Simulation summary

- aluminium oxyhydroxide (space group Cmc2$_{1}$): DFT (r2SCAN) theoretical energy band gap 6.14 eV
- manganese indium carbide Mn$_{3}$InC (space group Pm-3m): DFT (r2SCAN) theoretical energy band gap 0.00 eV
- RbNaTiO3 (space group Cmcm): GW (G0W0@r2SCAN) theoretical energy band gap 6.26 eV
- lanthanum cerate (space group Fd-3m): DFT (r2SCAN) theoretical energy band gap 2.52 eV
- potassium copper niobium selenide K$_{3}$Cu$_{3}$Nb$_{2}$Se$_{8}$ (space group C2/c): r2SCAN+rVV10 theoretical energy band gap 1.77 eV
- rubidium lithium sulfide RbLiS (space group P4/nmm): r2SCAN+rVV10 theoretical energy band gap 3.45 eV
- Pt$_{2}$GeSb (space group Pmmn): DFT (r2SCAN) theoretical energy band gap 0.00 eV
- NaYTiO4 (space group P-421m): hybrid DFT (HSE06) theoretical energy band gap 4.29 eV
- K$_{2}$H$_{2}$TeO$_{5}$ (space group P-1): DFT (r2SCAN) theoretical energy band gap 3.47 eV
- magnesium mercury telluride Mg$_{3}$HgTe$_{4}$ (space group P-43m): hybrid DFT (HSE06) theoretical energy band gap 1.78 eV
- copper aluminum ditelluride (space group I-42d): hybrid DFT (HSE06) theoretical energy band gap 2.26 eV [experimental value: band gap 2.06 eV (approximate)]
- Au-Zn-Ga compound Au$_{3}$Zn$_{3}$Ga$_{4}$ (space group Im-3m): r2SCAN+rVV10 theoretical energy band gap 0.00 eV
- K2Mg2(SO4)3 (space group P213): DD-r2SCANH theoretical energy band gap 10.50 eV
- lithium tungstate (space group I-42d): GW (G0W0@r2SCAN) theoretical energy band gap 7.94 eV [experimental value: Li2WO4 (R-3): optical gap 3.5 eV (indirect-transition Tauc fit, Kubelka-Munk Tauc plot)]
- TbNiBN (space group P4/nmm): DFT (r2SCAN) (remark: 4f levels left out) theoretical energy band gap 0.00 eV
- cubic perovskite RbSrCl3: hybrid DFT (HSE06) theoretical energy band gap 5.95 eV
- LaRhGe (space group P4/nmm): DFT (r2SCAN) theoretical energy band gap 0.00 eV
- La2ZnTiO6 (space group R-3): hybrid DFT (HSE06) theoretical energy band gap 4.85 eV [experimental value: La2ZnTiO6 (P21/c): band gap 3.9 eV (powder, diffuse reflectance)]
- calcium hafnium titanium antimonide Ca$_{2}$HfTiSb$_{2}$ (space group P-4m2): DFT (r2SCAN) theoretical energy band gap 0.00 eV
- yttrium scandium aluminum oxide Y$_{2}$ScAlO$_{6}$ (space group P2$_{1}$/c): DFT (r2SCAN) theoretical energy band gap 5.09 eV
- lutetium oxychloride (space group P4/nmm): hybrid DFT (HSE06) theoretical energy band gap 6.27 eV
- PbHfO3 (space group Pbam): DFT (r2SCAN) theoretical energy band gap 3.25 eV [experimental value: band gap 3.4 eV (perovskite, optical measurement)]
- sodium niobium oxide NaNb$_{2}$O$_{4}$ (space group Pmm2): DFT (r2SCAN) theoretical energy band gap 0.00 eV
- lutetium indium iodide LuInI$_{4}$ (space group C2/m): hybrid DFT (HSE06) theoretical energy band gap 2.05 eV
- Ra2ZnAs2 (space group Ibam): hybrid DFT (HSE06) theoretical energy band gap 1.24 eV
- cesium cadmium bromide Cs$_{2}$CdBr$_{6}$ (space group P2/m): hybrid DFT (HSE06) theoretical energy band gap 2.56 eV
- potassium barium arsenide KBaAs (space group F-43m): hybrid DFT (HSE06) theoretical energy band gap 1.58 eV
- Ti-Ir-Pt compound TiIrPt$_{2}$ (space group P4/nmm): DFT (r2SCAN) theoretical energy band gap 0.00 eV
- lead zinc titanium oxide PbZn$_{2}$TiO$_{6}$ (space group R3): r2SCAN+rVV10 theoretical energy band gap 2.12 eV
- TlSe-type InGaSe$_{2}$ (space group I4/mcm): hybrid DFT (HSE06) theoretical energy band gap 0.11 eV
- Th-Sn compound Th$_{3}$Sn (space group Pm-3m): DFT-PBE theoretical energy band gap 0.00 eV
- RbAcMo2O8 (space group I-4m2): hybrid DFT (HSE06) theoretical energy band gap 5.29 eV